DFT results

Compound	Space group	System	Theory	Remark	Result	experiment
zirconium germanate (ZrGeO<sub>4</sub>)	Pmmn	-	revTPSS	doubtful: it includes the strain energy of another functional's geometry	E<sub>form</sub> -2.33 eV/atom	-
YScSi2O7	C2	-	DFT-r2SCAN	-	electron effective mass m* 1.92 m0	-
lanthanum yttrium oxide (LaYO<sub>3</sub>)	C2/m	-	PW91	doubtful	electron effective mass m* 1.44 m0	-
β-gallium(III) oxide	C2/m	under uniaxial strain of +1% in the [010] direction	GFN1-xTB (tight binding)	-	volume per atom 11.2 A^3/atom	unstrained Ga2O3 (C2/m): volume = 10.44 Å³/atom (273 K, diffraction)
Al<sub>2</sub>HfO<sub>6</sub>Sr	P4/mmm	at p = 3 GPa	DFT-PBE	-	electron effective mass m* 0.59 m0	-
MoN<sub>2</sub>W	Imm2	under uniaxial strain of +2% in the [100] direction	DFT-r2SCAN	-	distance from molybdenum to the furthest atom in its first coordination sphere 2.222 Å; average lateral strain -0.455 %	-
TaReSe₄ (tantalum rhenium selenide)	P6̄m2, No. 187	-	DFT-PBE	-	calculated VBM–CBM gap 0.00 eV	-
SSe<sub>5</sub>Sn<sub>3</sub>	P3m1	lattice parameters set to Pt<sub>3</sub>SSe<sub>5</sub> values	PBE+D3(BJ)	-	density of states N(E) averaged over approximately E<sub>F</sub> ± 0.2 eV 0.253 states/eV per atom	-
CGeSiSn	P3m1	-	DFT-PBE	-	E<sub>form</sub> 0.39 eV/atom	-
AlCu<sub>3</sub>Ni<sub>2</sub>	Pm	-	WC	-	calculated VBM–CBM gap 0.00 eV	-
BiCa<sub>2</sub>	I4/mmm	-	PET-MAD-S 1.6 (machine-learned potential)	-	C44 22.85 GPa; ν<sub>VRH</sub> 0.184; longitudinal sound speed in the polycrystalline material 3.637 km s⁻¹; transverse wave speed c<sub>T</sub> in a polycrystalline solid 2.263 km s⁻¹; Debye temperature Θ<sub>D</sub> from the average sound velocity 231.8 K	-
S<sub>4</sub>SnTi	I-4	-	DFT-PBEsol	-	C13 18.05 GPa; C33 41.32 GPa; C44 15.69 GPa	-